formula & symmetry & theory & remark & formation energy [eV/atom] & measured \\
\hline
ordered AlAs$_{0.2}$Sb$_{0.8}$ & R3m, #160 & HSE & doubtful: it includes the strain energy of another functional's geometry & -0.33 & - \\
La$_2$CuAuZn$_4$Sn$_2$ & Amm2, #38 & r2SCAN+D3(BJ) & - & -0.52 & - \\
TiTaZnC (titanium tantalum zinc carbide) & R3m, #160 & DFT-LDA & doubtful: it includes the strain energy of another functional's geometry & -0.49 & - \\
AgNiTe$_2$ (silver nickel telluride) & R$\bar{3}$m, #166 & SevenNet-l3i5 (machine-learned potential) & - & -0.06 & - \\
Hg5SSe2Te2 & R3m & r²SCAN & - & -0.20 & - \\
intermetallic BaAg$_4$La & F$\bar{4}$3m, #216 & PET-OMat-S (machine-learned potential) & - & -0.12 & - \\
intermetallic V$_2$Cr$_3$ & I4/mmm, #139 & DFT-LDA & - & -0.09 & - \\
Sc$_3$Sb$_2$ (scandium antimonide) & R$\bar{3}$m, #166 & r2SCAN+SOC & - & -0.78 & - \\
Ag$_2$CdGeS$_3$Se & Cm, #8 & GGA-PBEsol & - & -0.32 & - \\
intermetallic LaZn & Imma, #74 & HSE & doubtful: it includes the strain energy of another functional's geometry & -0.28 & LaZn (Pm-3m): formation enthalpy -59.99 kJ/mol (powder, 298 K, solution calorimetry in liquid tin) \\
CaMn$_2$NAs & Cmcm, #63 & SOGGA & doubtful: it includes the strain energy of another functional's geometry & -0.73 & - \\
La6MoSe12 & R-3 & BLYP & doubtful: it includes the strain energy of another functional's geometry & -1.62 & - \\
TiWN (titanium tungsten nitride) & Imma, #74 & r2SCAN+SOC & - & -0.83 & - \\
PbCdTe$_2$ (lead cadmium telluride) & Pmc2$_1$, #26 & GGA-PBEsol & - & -0.25 & - \\
Mg3Zn2Cu & Cmmm & PET-OMat-S (machine-learned potential) & - & -0.09 & - \\
LaGeAl3 & I4mm & DFT-LDA & - & -0.41 & - \\
SrRh2GeP & I4mm & optB88-vdW & doubtful: it relaxed to a cell whose proportions differ from the given one's by over 8% & -0.88 & - \\
V$_3$Mo$_3$N$_4$ (vanadium molybdenum nitride) & P4mm, #99 & HSE & - & -0.71 & - \\
Hf$_3$Se$_4$Te$_2$ & P$\bar{3}$m1, #164 & r²SCAN & doubtful: it includes the strain energy of another functional's geometry & -1.35 & - \\
Ca$_2$Ru$_4$Ge$_2$AsP & Amm2, #38 & SCAN+rVV10 & - & -0.78 & - \\
Sr2ScWS3O3 & Cm & OFR2 & - & -2.24 & - \\
B$_2$NP & P3m1, #156 & GGA-PBEsol & - & -0.34 & - \\
ZnIn2GeO6 & P-3m1 & HSE06+D3(BJ) & doubtful: it includes the strain energy of another functional's geometry & -1.31 & - \\
In$_3$AuSb$_4$ (indium gold antimonide) & I$\bar{4}$2m, #121 & PET-OMAD-S (machine-learned potential) & - & 0.05 & - \\